Calculated properties

Mg<sub>3</sub>SeS<sub>2</sub> (P-3m1) by r2SCAN meta-GGA → electron effective mass 0.35 m₀
TiSnO<sub>4</sub> (titanium tin oxide) (P-42<sub>1</sub>m), temperature: 300 by r²SCAN+U → c-axis lattice thermal conductivity at 300 K from the Boltzmann transport equation with r2SCAN+U 11.48 W/(m·K)
ordered Cd<sub>0.25</sub>Zn<sub>0.75</sub>S (I-42m) by HSE06 hybrid DFT → calculated smallest direct band-gap energy E<sub>g</sub>,dir 2.99 eV [measured: Cd0.25Zn0.75S (alloy, P63mc): band gap = 3.2 eV (film, optical absorption)]
Sb<sub>8</sub>S<sub>3</sub> (R-3m) by r²SCAN+rVV10 → daylight transmittance at a film thickness of 10 nm 12 %, Q<sub>LSP</sub> (−ε′/ε″) at 633 nm 0.00, reflectivity at 633 nm 57 %, 633 nm reflectivity contrast between light polarizations 6 points, mean imaginary relative permittivity ε″ due to interband transitions in the 800–2500 nm range 20.7, spectrally averaged (700–1350 nm) volume-normalised absorption of a small nanosphere in water 2.6 μm² per μm³
ilmenite-type TiSnO<sub>3</sub> by HSE06+D3 → mean atomic volume 14.6 Å^3/atom
Ga<sub>4</sub>Cr<sub>2</sub>O<sub>9</sub> (gallium chromium oxide) (P-3c1), temperature: 300 by r2SCAN meta-GGA → four-phonon scattering fraction for heat-carrying modes at 300 K from the Boltzmann transport equation with r2SCAN 6.0 %, thermal-conductivity-weighted median phonon mean free path at 300 K from r2SCAN BTE calculations 87.0 nm
Hg2ZnSe3 (Imm2) by r²SCAN+rVV10 → formation energy per atom -0.42 eV per atom
potassium aurate (KAuO<sub>2</sub>) (Pmmm) by r2SCAN meta-GGA → mean atomic volume 15.9 Å^3/atom [measured: volume = 15.75 Å³/atom (diffraction)]
Sc<sub>4</sub>In<sub>2</sub>O<sub>9</sub> (scandium indium oxide) (P-3c1) by r2SCAN meta-GGA → calculated smallest direct band-gap energy E<sub>g</sub>,dir 4.44 eV
Fe<sub>4</sub>Ti<sub>2</sub>O<sub>9</sub> (iron titanium oxide) (P1) by Meep, on r²SCAN+U with the gap of HSE06 → WGP ER (λ = 248 nm) 24.4 dB, wire-grid transmission for the passed polarisation at 248 nm 50 %
ordered Sr<sub>0.8</sub>Ca<sub>0.2</sub>O (I4/m), temperature: 450 by r2SCAN meta-GGA → phonon thermal conductivity κ<sub>ph</sub> in the direction where it is highest, from the Boltzmann equation with r2SCAN at 450 K 4.22 W/(m·K), mean κ<sub>lat</sub> at 450 K with no phonon–isotope scattering (r2SCAN phonon BTE) 4.21 W/(m·K), four-phonon scattering fraction for heat-carrying modes at 450 K from the Boltzmann transport equation with r2SCAN 11.8 %, thermal-conductivity-weighted median phonon mean free path at 450 K from r2SCAN BTE calculations 48.2 nm, κ<sub>ph</sub>,a (450 K, r2SCAN BTE) 4.20 W/(m·K), κ<sub>lat</sub>,b (450 K, BTE, r2SCAN) 4.20 W/(m·K)
ordered YMg<sub>1.5</sub>Zn<sub>1.5</sub> (R3m) by isotropic Eliashberg theory in r²SCAN → superconducting critical temperature T<sub>c</sub> from the isotropic Eliashberg equations 0.0 K